Calculated properties

When unstrained ZnS (2H, P63mc) is measured, the band gap is 3.91 eV (2 K, gap at Gamma). With HSE06@PBE, we obtain for wurtzite zinc(II) sulfide in P6_3mc, no. 186 (-1% equibiaxial strain in (0001)) a theoretical direct gap E_g,dir of 3.235 eV.
When Mg0.25Zn0.75O (alloy, wurtzite, P63mc) is measured, the band gap is 3.8 eV (film, 300 K, optical absorption). With HSE06@PBE, we obtain for MgZn3O4 in P3m1 (-3.6% biaxial strain in the (0001) plane) a theoretical direct gap E_g,dir of 2.830 eV.